Computed values

Formula	Space group	Theory	Calculated bandgap energy [eV]	experimental value
PdSe2	Pbca	rev-vdW-DF2	0.00	band gap = 0.5 eV (layered pentagonal, optical transmission and reflection)
NaClF	I4/mmm	EV93	2.31	-